DFT results

Crystal & Space group & System & Theory & Remark & Result & measured \\
\hline
orthorhombic CoAl$_2$TeO$_8$ & Cmmm & - & LAK & - & calculated bandgap 0.52 eV & - \\
cubic MnPtNiIn & F-43m & at 4 GPa & r²SCAN & - & net spin moment 1.14 μB per atom & - \\
ScNi4Zn & F-43m & +0.75% biaxial strain in the (001) plane & GGA-PBEsol & - & V/N 12.4 A^3/atom & - \\
CeAu2Sn2 & I4/mmm & - & GGA-PBEsol & doubtful & net spin moment 0.19 μB per atom & - \\
cubic Co$_8$Fe$_4$SnSi$_3$ & Pm-3m & - & SevenNet-0 (machine-learned potential) & - & Voigt–Reuss–Hill shear modulus 44.32 GPa; Young's modulus (Voigt–Reuss–Hill average) 124.8 GPa; elastic stiffness coefficient c$_{11}$ 251.5 GPa; elastic stiffness coefficient c$_{12}$ 214.8 GPa; elastic stiffness coefficient c$_{44}$ 78.79 GPa; VRH Poisson's ratio 0.408 & - \\
MgZr4InC2 & P-6m2 & - & TPSS & - & electronic density of states near the Fermi level (within about 0.2 eV) 0.610 states/eV per atom & - \\
GeSi7 & R-3m & - & DFT-LDA & - & electronic density of states near the Fermi level (within about 0.2 eV) 0.443 states/eV per atom & - \\
monoclinic HfTaV$_2$C$_4$ & C2/m & - & SCAN & - & calculated bandgap 0.00 eV & - \\
triclinic C$_4$H$_6$O$_2$Se$_2$ & P-1 & in the unit cell of C$_4$H$_6$O$_2$S$_2$ & r2SCAN+D3(BJ) & doubtful & direction-averaged hole mass m$_h$ (harmonic mean) 2.482 m_e & - \\
IrTa2Ge2 & C2/m & - & GGA-PBEsol & - & electronic density of states near the Fermi level (within about 0.2 eV) 0.521 states/eV per atom & - \\
tetragonal In$_4$GeSb$_2$Se & I-42m & - & PBE0 & - & V/N 32.2 A^3/atom & - \\
tetragonal Sr$_6$AgIn & I4/mmm & [110] axis strained uniaxially by -1.5% & r²SCAN & - & average lateral strain 0.452 % & - \\
trigonal ZnGeTe & P3m1 & - & MS-PBEl & - & electronic density of states near the Fermi level (within about 0.2 eV) 0.356 states/eV per atom; Fermi velocity averaged over the Fermi surface 8.207 10⁵ m/s & - \\
BiNbO4 & Cmc21 & - & rSCAN & - & direction-averaged hole mass m$_h$ (harmonic mean) 1.482 m_e & - \\
triclinic C$_9$H$_6$FeO$_8$ & P-1 & at 1 GPa & rVV10 & - & V/N 10.7 A^3/atom & C9H6FeO8 (P-1) at ambient pressure: volume = 11.81 Å³/atom (100 K, diffraction) \\
orthorhombic Ge$_3$Si$_3$C$_2$ & Pmm2 & - & GGA-PBEsol & - & 589 nm reflectivity 36.81 %; refractive index at 589 nm 4.025; extinction coefficient k at 589 nm 0.476; refractive index at 193 nm 1.347; extinction coefficient k at 193 nm 2.853 & - \\
hexagonal CoAl$_3$ & P6$_3$/mmc & +2.25% strain along [0001], no Poisson relaxation & PET-OMat-S (machine-learned potential) & - & strain energy per atom 4.993 meV atom⁻¹; uniaxial stress σ (positive in tension) 4.880 GPa & - \\
CuMnGaS3 & P1 & spins up-down-up-down & HSE & - & maximum spin magnetic moment on a single atom 4.410 Bohr magnetons; ΔE vs. the calculation with initially parallel spins -3.035 meV per Mn atom & - \\
triclinic Cs$_2$AlGaC$_4$O$_{12}$ & P-1 & [100] axis strained uniaxially by +2% & rMGGAC & - & photon energy at which the absorption coefficient reaches 10 μm⁻¹ 6.317 eV; 589 nm reflectivity 5.768 %; refractive index at 589 nm 1.632; extinction coefficient k at 589 nm 0.000; refractive index at 193 nm 1.982; extinction coefficient k at 193 nm 0.185 & - \\
trigonal CoNi$_2$Al$_3$ & P-3m1 & - & PET-OMat-S (machine-learned potential) & - & Voigt–Reuss–Hill shear modulus 59.78 GPa; Young's modulus (Voigt–Reuss–Hill average) 159.5 GPa; elastic stiffness coefficient c$_{11}$ 290.0 GPa; elastic stiffness coefficient c$_{12}$ 111.4 GPa; elastic stiffness coefficient c$_{13}$ 78.85 GPa; elastic stiffness coefficient c$_{33}$ 321.5 GPa & - \\
HfSnSi2O8 & I-4m2 & - & HSE & - & calculated E$_g$ (direct) 4.654 eV & - \\
rhombohedral BiSb$_2$Te$_4$ & R-3m & - & rVV10 & - & cell length a 4.582 Å; lattice constant c 39.93 Å; calculated density 6.607 g cm⁻³; ⟨d$_{NN}$⟩ 3.136 Å & - \\
tetragonal Al$_5$WCo$_4$ & P4/mmm & - & PET-OMat-S (machine-learned potential) & without LO-TO splitting & top zone-centre optical mode 413 cm^-1 & - \\
triclinic C$_{10}$H$_{24}$Cu$_2$N$_4$O$_8$ & P-1 & at 1 GPa & r2SCAN+D3(BJ) & not the ground state & V/N 7.9 A^3/atom & C10H24Cu2N4O8 (P-1) at ambient pressure: volume = 8.57 Å³/atom (123 K, diffraction) \\